{"formula": "HfCuSi (001)", "sg": "Pnma", "xc": "r²SCAN", "work function [eV]": 4.56}
{"formula": "H-type lanthanum disilicate", "xc": "an estimate of Ce³⁺'s light (r²SCAN+U ΔSCF and a learned potential's force constants)", "estimated ΔE_Stokes(Ce³⁺) [eV]": 0.31, "estimated PL linewidth of each Ce(III) doublet component at T = 300 K [meV]": 224}
{"formula": "cubic hafnium pyrovanadate", "sg": "Pa-3", "xc": "r²SCAN+U", "incompressibility [GPa]": 78}
{"formula": "skippenite (Bi2TeSe2)", "sg": "R-3m", "xc": "rev-vdW-DF2", "ΔHf [eV/atom]": -0.30, "expt.": "formation enthalpy = -0.265 eV/atom"}
{"formula": "YZr4N (100)", "sg": "C2/c", "xc": "r²SCAN", "H adsorption energy (r2SCAN) [eV]": -1.27}
{"formula": "Cu17Ag23", "sg": "P1", "xc": "r²SCAN", "incompressibility [GPa]": 121}
{"formula": "Na5Hg2 (211)", "sg": "Ibam", "xc": "r²SCAN", "remark": "on (211), next to Hg and Na", "r2SCAN E_act for surface dissociation of N2 (gas-phase initial state) [eV]": 3.79, "r2SCAN activation energy for dissociation of adsorbed N2 [eV]": 3.86, "transition-state energy ETS for dissociative adsorption of N2 (r²SCAN) [eV]": 3.789, "final-state energy for N2 dissociation onto adjacent sites (r2SCAN) [eV]": 3.25}
{"formula": "ε-VO(PO4)", "sg": "Cc", "case": "Pb on P's site", "xc": "the study of a defect (r²SCAN, against HSE06's band edges)", "defect formation energy E_f (EF at midgap, most favorable chemical potentials) [eV]": 5.19}
{"formula": "TiCr5 (010)", "sg": "Cmmm", "xc": "r²SCAN", "H adsorption energy (r2SCAN) [eV]": -1.16, "N adsorption energy (r2SCAN) [eV]": -2.43, "difference in adsorption energies (H minus N) at the r²SCAN level [eV]": 1.27}
{"formula": "Y11Al20VO48", "sg": "F222", "xc": "r²SCAN", "remark": "the magnetic order is undecided", "largest atomic magnetic moment [Bohr magnetons]": 1.68, "net magnetization [T]": 0.03, "E(lowest non-FM order) − E(FM) [meV per magnetic atom]": 0.0}
{"formula": "YCu9Sn2 (001)", "sg": "P4/mbm", "xc": "RPBE", "RPBE ΔE_ads(*H) [eV]": -0.04}
{"formula": "InGe6Te8", "sg": "R-3", "case": "(01-15) surface", "xc": "r²SCAN+rVV10", "E_surf [J/m²]": 0.21}
{"formula": "La5RuTe4", "sg": "I4/m", "case": "neutral La vacancy, La-rich", "xc": "r²SCAN+rVV10", "formation energy [eV]": 2.56}
{"formula": "magnesium metaphosphate", "sg": "C2/c", "xc": "r²SCAN+rVV10", "shear modulus μ [GPa]": 47, "Young modulus [GPa]": 116}
{"formula": "Ti2Al", "sg": "P6_3/mmc", "case": "interstitial O atom (O_i)", "xc": "r²SCAN", "binding energy Eb of one inserted O atom [eV]": 4.55, "volume change on inserting one O atom [Å³]": 10.7, "net spin moment change of the simulation cell after inserting one oxygen atom [Bohr magnetons]": 12.18}
{"formula": "LaHfSbO6", "sg": "P312", "xc": "HSE", "calculated minimum vertical gap between the valence and conduction bands [eV]": 5.30, "calculated density [g/cm3]": 6.86, "formation energy ΔEcp relative to the most competing phases [meV per atom]": 31}